Within PET-OMat-S (machine-learned potential), orthorhombic Ti₂WAl₉ (Fmmm) is found to have an atomic volume of 15 Å^3/atom.
NbRhPb (F-43m) was studied in WC, where its atomic volume equals 20 Å^3/atom.
spinel cadmium indate ((111) in-plane biaxial strain of +2.4%) was studied in PBEsol+D3(BJ), where its atomic volume equals 14 Å^3/atom. In the lab, unstrained CdIn2O4 (Fd-3m) shows a volume of 13.75 Å³/atom (diffraction).
tetragonal Zr₃AuZn₂ (P4/mmm) was studied in MACE-MPA-0 (machine-learned potential), where its atomic volume equals 19 Å^3/atom.
Y6Ge3Se2S (C2/m) (+1.5% biaxial strain in the (001) plane) was studied in DFT (r2SCAN), where its atomic volume equals 25 Å^3/atom.
tetragonal MgAgAs (P4/nmm) was studied in DFT (PBEsol), where its atomic volume equals 19 Å^3/atom. In the lab, MgAgAs (F-43m) shows a volume of 20.25 Å³/atom (diffraction).
GaAlB3N5 (R3m) was studied in PET-OMAD-S (machine-learned potential), where its atomic volume equals 8 Å^3/atom.
Within PET-OMAD-S (machine-learned potential), triclinic In₂Al₃GaP₆ (P1) is found to have an atomic volume of 22 Å^3/atom.